Computed values

With r2SCAN meta-GGA, we obtain for monoclinic CNTaTi3 (space group Cm, monoclinic) an energy of formation of -1.02 eV/atom.
With DFT (PBEsol), we obtain for trigonal Be2CdS4Zn (space group P3m1, trigonal) a lowest optical phonon at the zone centre (negative if imaginary) of 43.59 cm⁻¹, a mean electronic relative permittivity of 5.865, a long-wavelength refractive index (mean over directions) of 2.422 and a birefringence (extraordinary less ordinary index) of 0.110.
With DFT (PBEsol), we obtain for L12 titanium trialuminide (+1% biaxial strain in the (001) plane) a lowest optical phonon at the zone centre (negative if imaginary) of 251.7 cm⁻¹.
With r2SCAN+SOC, we obtain for rhombohedral C4GeSi3Sn2 (space group R3m, rhombohedral) (at 3 GPa) a volume of 14.2 Å³/atom.
With BEEF-vdW, we obtain for hexagonal AlCTaZr (space group P63mc, hexagonal) (on the lattice of TiTaAlC) a density of states within about 0.2 eV of the Fermi level of 0.297 states/eV per atom.
Calculations on Mn2RuAl3 (space group P4/mmm) with r2SCAN meta-GGA yield a net moment of 1.02 μB/atom.
With DFT (PBEsol), we obtain for cubic CdNSc3 (space group Pm-3m, cubic) (remark: without LO-TO splitting) a top optical phonon of 441 cm-1.
Calculations on tetragonal ordered Mg0.75Zn0.25O (space group P4/nmm, tetragonal) with SOGGA yield a theoretical smallest direct gap of 3.413 eV.
Calculations on Hf3TiC4 (space group I4/mmm) with DFT-LDA yield a density of states within about 0.2 eV of the Fermi level of 0.144 states/eV per atom.
With PET-OMAD-S (machine-learned potential), we obtain for MnP-type iridium monosilicide a volume of 14.0 Å³/atom. When it is measured, the volume is 13.99 Å³/atom (diffraction).
With HSE06 hybrid DFT, we obtain for trigonal BiBr6CsSr (space group P312, trigonal) (-1.6% biaxial strain in the (11-20) plane) a theoretical band gap of 4.46 eV.
Calculations on Cd2PdCuP2 (space group P-6m2) with AM05 yield a density of states within about 0.2 eV of the Fermi level of 0.401 states/eV per atom.
Calculations on CrC (space group Fm-3m) with SCAN yield a volume of 8.8 Å³/atom.
With optPBE-vdW, we obtain for orthorhombic Cd3MgSeTe3 (space group Pmm2, orthorhombic) (-2% uniaxial strain along [010]) a theoretical band gap of 0.66 eV.
Calculations on CsLiSe (space group P4/nmm) with PET-OMat-S+D3(BJ) (machine-learned potential) yield a volume of 28.0 Å³/atom.
With PBEsol+D3, we obtain for SrMg2Bi2 (space group I4/mmm) (-1% biaxial strain in the (001) plane) a theoretical band gap of 0.00 eV.